First-principles data

At the HSE06 with spin-orbit coupling level, tetragonal AgHg2GaS4 [I-42m, No. 121] shows a computed electronic band gap of 1.2 eV.
According to r2SCAN+rVV10, rhombohedral Ba2Pr3As4Br [R-3m, No. 166] (temperature: 300) (remark: without scattering by electrons) has a largest eigenvalue of κ_lat (r2SCAN, phonon BTE, T = 300 K) of 4.51 W m-1 K-1, an isotope-pure κph at T = 300 K, averaged over directions (BTE, r2SCAN) of 3.79 W m-1 K-1, a κph,a (300 K, r2SCAN BTE) of 4.51 W m-1 K-1, a BTE-calculated b-direction phonon thermal conductivity κph at 300 K in r2SCAN of 4.51 W m-1 K-1 and a c-axis lattice thermal conductivity at 300 K from the Boltzmann transport equation with r2SCAN of 2.27 W m-1 K-1.
At the r2SCAN level, the (120) face of orthorhombic Mg2HgCdS4 [Pmn2_1, No. 31] shows a surface energy of 0.4 J m⁻².
According to r2SCAN, trigonal TaFeCo4 [P3m1, No. 156] has an αV/3 at 300 K (r2SCAN, full QHA) of 7.7 10⁻⁶/K, a r²SCAN fraction of the positive part of CTE(300 K) compensated by modes with γi < 0 of 0.00 % and a thermal mismatch stress per kelvin on silicon (r2SCAN thermal expansion) of 1.52 MPa/K.
According to r2SCANh, Bi2Ti2O7 [Cc] has a computed min. direct gap of 3.67 eV, a computed Eg (with SOC) of 3.48 eV, a ρ of 7.33 g/cm^3 and an energy above the lowest-energy combination of other phases of 20 meV/atom. Measurements on Bi2Ti2O7 (Fd-3m) find a band gap of 3.0 eV. Measurements on Bi2Ti2O7 (pyrochlore, Fd-3m) find a band gap of 2.8 eV (approximate).
According to r2SCAN, monoclinic palladium pyrophosphate [C2/c, No. 15] has a formation energy from the elements of -1.6 eV per atom.
At the optB86b-vdW level, trigonal Mg2In2S5 [P-3m1, No. 164] shows an atomic volume of 22 Å3/atom.
According to r2SCAN, tetragonal Ti3NbC4 [I4/mmm, No. 139] has a shear modulus G of 208 GPa and an E-modulus of 499 GPa. Experiment gives Ti0.75Nb0.25C (alloy, Fm-3m) a Young's modulus of 497 GPa (nanoindentation).
According to r2SCAN, GdLuO2(O2) [Cm] (temperature: 300) (remark: without scattering by spins) has a largest eigenvalue of κ_lat (r2SCAN, phonon BTE, T = 300 K) of 16.02 W m-1 K-1, an isotope-pure κph at T = 300 K, averaged over directions (BTE, r2SCAN) of 14.88 W m-1 K-1, a κph,a (300 K, r2SCAN BTE) of 15.54 W m-1 K-1, a BTE-calculated b-direction phonon thermal conductivity κph at 300 K in r2SCAN of 15.39 W m-1 K-1 and a c-axis lattice thermal conductivity at 300 K from the Boltzmann transport equation with r2SCAN of 13.24 W m-1 K-1.
According to r2SCAN, the (210) face of tetragonal AgCdSCl [P4/mmm, No. 123] has a surface energy of 0.2 J m⁻².
According to time-dependent r2SCAN, hexagonal W5IrC4 [P-6m2, No. 187] has a TDDFT principal electron energy-loss peak position of 28.2 eV.
According to r2SCAN, harmonic, tetragonal HfTaWB2 [P4/mbm, No. 127] has a lowest zone-center optical phonon frequency from r2SCAN (imaginary modes shown as negative) of 130 cm⁻¹, a highest optical phonon frequency at the Gamma point calculated with r2SCAN without LO/TO splitting of 607 cm⁻¹, a lowest cell-doubling phonon frequency (r2SCAN, negative if imaginary) of 87 cm⁻¹, a r2SCAN most negative phonon frequency (0 if no imaginary modes) of 0 cm⁻¹, a phonon cutoff frequency from r2SCAN of 607 cm⁻¹ and a first moment of the normalized r2SCAN phonon density of states of 315 cm⁻¹.